Calculated properties

According to DFT (LDA), Li₂BaGeS₃Se (space group Cm, No. 8) (remark: doubtful: it includes the strain energy of another functional's geometry) has an E_f of -1.3 eV per atom.
At the PET-OMAD-S (machine-learned potential) level, Ta₃Pd₂ (space group I4/mmm, No. 139) shows a Hill-averaged shear modulus GH of 58.19 GPa, a VRH-averaged elastic modulus E of 159.1 GPa, an elastic stiffness constant C11 of 247.7 GPa, an elastic stiffness constant C12 of 212.3 GPa, an elastic stiffness constant C13 of 152.1 GPa and an elastic stiffness constant C33 of 269.2 GPa.
At the BEEF-vdW level, ordered In₀.₅Al₁.₅NAs (space group Cmm2, No. 35) shows an average DOS within approximately ±0.2 eV of the Fermi level of 0.248 states/eV per atom.
According to hybrid DFT (HSE06), Ba2MgAgAl4 (space group C2/m) (+0.8% uniaxial strain along [010]) has an average DOS within approximately ±0.2 eV of the Fermi level of 0.496 states/eV per atom, a strain energy Es of 0.330 meV atom⁻¹ and a uniaxial stress (tension positive) of 0.467 GPa.
At the hybrid DFT (HSE06) level, Sc₂FeGa₄Sn₂ (space group I4/mmm, No. 139) shows a calculated bandgap energy of 0.0 eV.
According to SevenNet-l3i5 (machine-learned potential), Mg₃P₂ (space group C2/m, No. 12) has a Hill-averaged shear modulus GH of 24.75 GPa, a VRH-averaged elastic modulus E of 65.70 GPa, a ν (Hill average) of 0.327, an isotropic aggregate VP of 6.593 km s⁻¹, a polycrystalline shear wave velocity of 3.340 km s⁻¹ and a Debye temperature ΘD from the average sound velocity of 409.3 K.
At the DFT (PBEsol) level, ordered Sr₀.₈Ba₀.₂S (space group I4/m, No. 87) shows a mean atomic volume of 28 Å^3/atom.
At the SG4 level, Ta3Sn (space group Pm-3n) shows a mean atomic volume of 18 Å^3/atom. In the lab, Ta3Sn (Pm-3n) shows a volume of 18.36 Å³/atom (diffraction).
At the OFR2 level, RuCrSb₂ (space group Pmc2₁, No. 26) (↑↑↓↓ spin order) shows a magnetization M of 0.0 μ_B/atom.
At the DFT (PBEsol) level, Rh3Co (space group Pm-3m) (+0.75% uniaxial strain along [110]) shows a mean atomic volume of 13 Å^3/atom.
According to MS2, NbCo3Al2 (space group P4/mmm) (remark: doubtful: it includes the strain energy of another functional's geometry) has an E_f of -0.5 eV per atom.
According to hybrid DFT (HSE06), ε-Bi₂O₃ (under uniaxial strain of +1% in the [100] direction) has a calculated bandgap energy of 3.3 eV. Measurements on unstrained Bi2O3 (monoclinic alpha (JCPDS 71-2274), P21/c) find a band gap of 2.79 eV (powder, UV-vis diffuse reflectance).